At the r²SCAN level, ordered In0.8Al0.2Sb0.4As0.6 (space group C2) (remark: doubtful: it includes the strain energy of another functional's geometry) shows a ΔE_f of -0.3 eV atom⁻¹.

At the PBE+D3(BJ) level, Bi3Te2Se (space group P3m1) shows a ΔE_f of -0.2 eV atom⁻¹.

At the r²SCAN level, tetragonal NaNbO3 (space group P4/mbm) (remark: doubtful: it includes the strain energy of another functional's geometry) shows a ΔE_f of -2.7 eV atom⁻¹. Measurements on NaNbO3 (orthorhombic, Pbcm) find a formation enthalpy of -1287 kJ/mol (298 K).

According to GGA-PBEsol, ordered Ta0.25Nb0.75Ru (space group Cmmm) has a ΔE_f of -0.3 eV atom⁻¹.

At the MACE-MPA-0 (machine-learned potential) level, Al3InN4 (space group Pm-3m) shows a ΔE_f of -0.7 eV atom⁻¹.

According to LDA, rutile GeO2 (space group P42/mnm) has a ΔE_f of -2.0 eV atom⁻¹. Experimentally, it has a formation enthalpy of -580 kJ/mol (tetragonal, 298 K).

According to PET-OMat-S (machine-learned potential), EuGa4 (space group I4/mmm) has a ΔE_f of -0.5 eV atom⁻¹.

At the PBE+D3(BJ) level, ordered Cs0.5Rb0.5SrCl3 (space group Amm2) shows a ΔE_f of -2.4 eV atom⁻¹.

At the r²SCAN+D3(BJ) level, Sb2Se3 (antimony selenide) (space group Pnma) (remark: doubtful: it includes the strain energy of another functional's geometry) shows a ΔE_f of -0.3 eV atom⁻¹. Measurements on it find a formation enthalpy of -0.26678 eV/atom (298.15 K).

At the GGA-PBEsol level, Pb2NiWO6 (lead nickel tungstate) (space group Fm-3m) shows a ΔE_f of -1.5 eV atom⁻¹.

According to r²SCAN, ordered Ge0.5Si0.5O2 (space group Cmmm) has a ΔE_f of -2.3 eV atom⁻¹.

According to r²SCAN, ordered In0.5Ga0.5Sb (space group P3m1) (remark: doubtful: it includes the strain energy of another functional's geometry) has a ΔE_f of -0.2 eV atom⁻¹.

According to GGA-PBEsol, ordered GaTa0.5Nb0.5O4 (space group I-42d) has a ΔE_f of -2.4 eV atom⁻¹.

According to PET-MAD-S 1.6 (machine-learned potential), Hf2V2CN3 (space group C2/m) has a ΔE_f of -1.4 eV atom⁻¹.

At the LDA level, KYF2I2 (space group R3m) (remark: doubtful: it includes the strain energy of another functional's geometry) shows a ΔE_f of -2.6 eV atom⁻¹.

According to PW91, a two-dimensional crystal of GeBi2Te4 (space group R3m) (1L) (remark: doubtful: it includes the strain energy of another functional's geometry) has a ΔE_f of -0.2 eV atom⁻¹.

According to PBE+D3(BJ), ordered Zn0.75Cd0.25Te (space group Pm-3m) (remark: doubtful: it includes the strain energy of another functional's geometry) has a ΔE_f of -0.2 eV atom⁻¹.

According to PET-OMat-S (machine-learned potential), CrZnTe2 (space group R-3m) (remark: not the ground state) has a ΔE_f of -0.1 eV atom⁻¹.

At the PET-OMat-S (machine-learned potential) level, BaSi (barium monosilicide) (space group Cmcm) shows a ΔE_f of -0.4 eV atom⁻¹. In the lab, BaSi (Cmcm) shows a formation enthalpy of -100.2 kJ/mol (powder, Knudsen effusion vapour pressures).

At the LDA level, a two-dimensional crystal of HfTe2 (hafnium ditelluride) (space group P-3m1) (1L) (remark: doubtful: it includes the strain energy of another functional's geometry) shows a ΔE_f of -0.7 eV atom⁻¹.

According to GGA-PBEsol, wurtzite InN (space group P63mc) has a ΔE_f of 0.0 eV atom⁻¹. In the lab, it shows a formation enthalpy of -4.8 kcal/mol (298 K).

According to GGA-PBEsol, ordered Hf0.75Ti0.25O2 (space group I-42m) has a ΔE_f of -3.5 eV atom⁻¹.

According to GGA-PBE, GeHf2N4 (space group P21/m) (remark: doubtful: it includes the strain energy of another functional's geometry) has a ΔE_f of -1.0 eV atom⁻¹.

At the SevenNet-l3i5+D3(BJ) (machine-learned potential) level, KBiS2 (space group R-3m) shows a ΔE_f of -1.0 eV atom⁻¹.

According to LDA, ordered GaTe0.25Se0.75 (space group P3m1) (remark: doubtful: it includes the strain energy of another functional's geometry) has a ΔE_f of -0.5 eV atom⁻¹.

According to GGA-PBE, Si4Ge3C (space group P-43m) (remark: doubtful: it includes the strain energy of another functional's geometry) has a ΔE_f of 0.2 eV atom⁻¹.

At the PET-OMat-S (machine-learned potential) level, ordered HfTi0.5Zr1.5N2 (space group Cm) shows a ΔE_f of -1.4 eV atom⁻¹.

At the LDA level, FeSe (space group P4/nmm) (remark: doubtful: it includes the strain energy of another functional's geometry) shows a ΔE_f of -0.3 eV atom⁻¹. Experimentally, it has a formation enthalpy of -69 kJ/mol (298 K).

According to GGA-PBE, ordered Hf0.25Ti0.75 (space group Imm2) has a ΔE_f of 0.0 eV atom⁻¹.

According to PBEsol+D3(BJ), cubic zinc sulfide (remark: doubtful: it includes the strain energy of another functional's geometry) has a ΔE_f of -0.9 eV atom⁻¹. In experiments on it, the formation enthalpy is -203 kJ/mol (β).

At the MACE-MPA-0 (machine-learned potential) level, ordered Li3Sb0.5As0.5 (space group Amm2) shows a ΔE_f of -0.7 eV atom⁻¹.

At the PET-OMAD-S (machine-learned potential) level, ordered In0.4Ga0.2Al0.4P0.2As0.8 (space group Cm) shows a ΔE_f of -0.3 eV atom⁻¹.